Benchmark for Fe2N (P-31m)

### Lattice constant a
| source | value | notes |
|---|---|---|
| GGA-PBEsol | 4.661 Å | calculated |
| expt. | 4.787 Å | diffraction |

### Lattice constant c
| source | value | notes |
|---|---|---|
| GGA-PBEsol | 4.293 Å | calculated |
| expt. | 4.42 Å | diffraction |

### Volume
| source | value | notes |
|---|---|---|
| GGA-PBE | 9.386 Å³/atom | calculated |
| GGA-PBEsol | 8.975 Å³/atom | calculated |
| SevenNet-0 (machine-learned potential) | 9.386 Å³/atom | calculated |
| PET-OMat-S (machine-learned potential) | 9.263 Å³/atom | calculated |
| expt. | 9.75 Å³/atom | diffraction |